A two-dimensional crystal of PtS2 (using the PtSe2 cell parameters) was studied in HSE06, where its ionization potential equals 6.78 eV.
La2TiFeO6 [P4/mmm, #123] was studied in PBEsol, where its volume equals 11.4 Å³ per atom.
Within PBE, AlB2-type ScB2 (uniaxial strain ∥ [1-100]: -0.5%) is found to have a calculated band gap of 0.00 eV. As measured, unstrained ScB2 (P6/mmm) has a band gap of 0 eV (a metal, no gap).
Within r2SCAN+rVV10, Pb2ZrTiO6 [P4/mmm, #123] is found to have a calculated smallest direct gap of 2.004 eV.
Within r2SCAN, HfTiIr2Si4 [Pm, #6] (under 6 GPa) is found to have a density of states within about 0.2 eV of the Fermi level of 0.486 states/eV per atom.
Within PET-MAD-S 1.6 (machine-learned potential), Ti3W3Sb2 [R32] is found to have a bulk modulus of 176 GPa.
Within r2SCAN, WMo [R3, #146] (-3.6% biaxial strain parallel to (10-10), zero out-of-plane strain) is found to have a density of states within about 0.2 eV of the Fermi level of 0.453 states/eV per atom, an energy relative to the unstrained cell of 96.62 meV/atom and a mean in-plane stress, positive in tension of -28.61 GPa.
Within PET-OMat-S (machine-learned potential), CsCl-type RuSi [Pm-3m] (+2% biaxial strain in the (001) plane) is found to have an energy relative to the unstrained cell of 16.77 meV/atom and a mean in-plane stress, positive in tension of 10.33 GPa.
GaBPSb [P3m1, #156] ((10-10)-plane biaxial strain: +1.6%) was studied in GW (G0W0 from PBE), where its calculated smallest direct gap equals 1.453 eV.
Within r2SCAN, TaNb5C2N4 [C2/m, #12] ((010)-plane biaxial strain: -0.8%) is found to have a density of states within about 0.4 eV of the Fermi level of 0.334 states/eV per atom, an energy relative to the unstrained cell of 2.694 meV/atom and a mean in-plane stress, positive in tension of -4.828 GPa.
rock-salt NbN was studied in WC, where its bulk modulus equals 326 GPa. As measured, it has a bulk modulus of 348 GPa.
Within TPSS, VMoZn6 [P4/mmm, #123] is found to have a density of states within about 0.2 eV of the Fermi level of 0.312 states/eV per atom.
Within HSE06, RuFeTe4 [P2/m, #10] (uniaxially strained by +2% along [010], zero transverse strain) is found to have a calculated band gap of 1.10 eV.
Within SevenNet-l3i5 (machine-learned potential), TiTaO4 [Cmmm, #65] is found to have a volume of 11.5 Å³ per atom.
Cr3MoO12 [P4, #75] was studied in r2SCAN (remark: doubtful: it includes the strain energy of another functional's geometry), where its energy of formation equals -1.62 eV per atom.
Within PET-OMAD-S (machine-learned potential), PbZnSeTe [R3m, #160] (under 2 GPa) is found to have a volume of 24.4 Å³ per atom.
Within HSE06, FeSeS [Pmn2_1, #31] (+2.4% biaxial strain parallel to (100), zero out-of-plane strain) is found to have a calculated band gap of 1.57 eV.
Within PET-MAD-S 1.6 (machine-learned potential), h-ScN [P6_3/mmc, #194] is found to have a volume of 13.3 Å³ per atom. In experiments on ScN (Fm-3m), the volume is 10.94 Å³/atom (diffraction).
In4GaAl2P7 [R3m] (+3% uniaxial strain along [11-20]) was studied in GFN1-xTB (tight binding), where its energy relative to the unstrained cell equals 5.089 meV/atom and its uniaxial stress, positive in tension equals 2.236 GPa.
CrFeO3 [R-3, #148] (uniaxial strain ∥ [0001]: -1.2%) was studied in PBE, where its net moment equals 0.40 μB per atom.
Pt5Se4 [P2_1/c, #14] was studied in PBEsol, where its density of states within about 0.4 eV of the Fermi level equals 0.328 states/eV per atom.
A two-dimensional crystal of ZrSnSe4 (uniaxially strained by +1% along a shortest lattice vector, transverse dimensions unchanged) was studied in PBEsol, where its mean distance to the nearest neighbour equals 2.687 Å, its height between the outermost atoms equals 3.178 Å, its shortest distance from Zr to its first shell of neighbours equals 2.678 Å and its longest distance from Zr to its first shell of neighbours equals 2.713 Å.
Pb2HfNbO6 [Fm-3m, #225] was studied in PBEsol, where its volume equals 13.5 Å³ per atom.
anatase HfO2 [I4_1/amd, #141] was studied in r2SCAN+rVV10 (remark: doubtful: it includes the strain energy of another functional's geometry), where its energy relative to the fluorite structure equals -16.23 meV/atom.
Within r2SCAN+D3(BJ), Mo4SSe7 [Pm, #6] ((001)-plane biaxial strain: +1.5%) is found to have a hole mass (harmonic mean over directions) of 0.808 m_e, an energy relative to the unstrained cell of 5.993 meV/atom and a mean in-plane stress, positive in tension of 3.293 GPa.
RbAgCuBr4 [P4/nmm] was studied in r2SCAN, where its volume equals 35.0 Å³ per atom.
Within PBE+D3(BJ), BPO4 [I222, #23] (uniaxial strain ∥ [100]: -1.5%) is found to have a longest distance from B to its first shell of neighbours of 1.501 Å and a mean transverse strain of 0.248 %.
PtSn2 [I4/mmm, #139] was studied in PBE+D3(BJ), where its energy of formation equals -0.27 eV per atom.
Fe4Co3Ni [Pmm2, #25] was studied in SevenNet-l3i5 (machine-learned potential), where its energy of formation equals -0.09 eV per atom.
Pt2Mo-type VNi2 was studied in PBEsol, where its longest distance from Ni to its first shell of neighbours equals 2.521 Å.
BaAgAs [P6_3/mmc, #194] ((10-10)-plane biaxial strain: -3%) was studied in HSEsol, where its calculated smallest direct gap equals 0.577 eV.
gamma-Ge3N4 (uniaxial strain ∥ [110]: +1%) was studied in PBE, where its volume equals 10.3 Å³ per atom.